We ran HSEsol on CsRb2TcO4 (I-4) and found that its calculated minimum direct band gap is 2.700 eV.
When tetragonal ScPt6Ag (P4/mmm) (-0.8% biaxial strain parallel to (001)) is calculated with HSE, the near-Fermi-level density of states (DOS, window half-width ≈ 0.2 eV) is 0.732 states/eV per atom, the strain energy Es is 1.664 meV atom⁻¹ and the mean biaxial stress (tension positive) is -2.423 GPa.
When monoclinic AlTi (C2/m) is calculated with SevenNet-0 (machine-learned potential), the atomic volume is 17.9 A^3/atom.
We ran r²SCAN on orthorhombic RhAuCu4 (Pmmm) (+3% biaxial strain parallel to (001)) (remark: doubtful) and found that its strain energy Es is 10.67 meV atom⁻¹.
When corundum-type In2O3 (R-3c) (+2.25% shear strain between [0001] and [1-100]) is calculated with r²SCAN, the strain energy Es is 1.392 meV atom⁻¹ and the shear stress is 1.477 GPa.
We ran GGA-PBEsol on monoclinic SiO2 (P21) ([100]–[010] shear strain: +3%) and found that its hole eff. mass (directional harmonic avg.) is 2.347 mₑ, its strain energy Es is 0.997 meV atom⁻¹ and its shear stress is 0.693 GPa.
When orthorhombic CsKPdSe2 (Imm2) is calculated with MACE-MPA-0 (machine-learned potential), the lowest ω_opt(Γ) (< 0 if imaginary) is 42.84 cm-1.
When rhombohedral Au6In5Bi (R32) (+3% uniaxial strain parallel to [1-100]) is calculated with LDA, the near-Fermi-level density of states (DOS, window half-width ≈ 0.4 eV) is 0.372 states/eV per atom.
We ran r²SCAN on trigonal InMnVF6 (P-31c) and found that its enthalpy of formation is -2.78 eV per atom.
We ran PET-OMAD-S (machine-learned potential) on rhombohedral Ti3NiS6 (R-3) (+3% uniaxial strain parallel to [1-100]) and found that its atomic volume is 16.3 A^3/atom. Experiment gives unstrained Ti3NiS6 (R-3) a volume of 16.95 Å³/atom (diffraction).
When tetragonal In4Ga3AlAs8 (P-4m2) (+3% strain along the [110] axis, no transverse cell relaxation) is calculated with GGA-PBEsol, the strain energy Es is 5.554 meV atom⁻¹ and the axial stress under uniaxial loading (tensile positive) is 2.543 GPa.
We ran WC on orthorhombic PdSn and found that its near-Fermi-level density of states (DOS, window half-width ≈ 0.2 eV) is 0.250 states/eV per atom.
We ran rVV10+SOC on rhombohedral NaUO4 (R-3m) (+1.2% biaxial strain parallel to (0001)) and found that its near-Fermi-level density of states (DOS, window half-width ≈ 0.2 eV) is 0.306 states/eV per atom, its strain energy Es is 3.388 meV atom⁻¹ and its mean biaxial stress (tension positive) is 3.258 GPa.
When tetragonal NpNi2Sn2 (I4/mmm) is calculated with GGA-PBEsol, the theoretical density is 10.30 g/cm^3, the mean NN distance is 2.637 angstrom, the unit-cell edge length a is 4.280 angstrom, the lattice parameter c is 10.42 angstrom and the average Sn-site bond length (5 nearest neighbors) is 2.525 angstrom.
When triclinic Ag4Zn2SnSiO8 (P1) (-0.8% biaxial strain parallel to (100)) is calculated with GW (G₀W₀@r²SCAN), the calculated minimum direct band gap is 1.492 eV.
When orthorhombic Ta2W6NbCr (Amm2) is calculated with HSEsol, the near-Fermi-level density of states (DOS, window half-width ≈ 0.2 eV) is 0.388 states/eV per atom.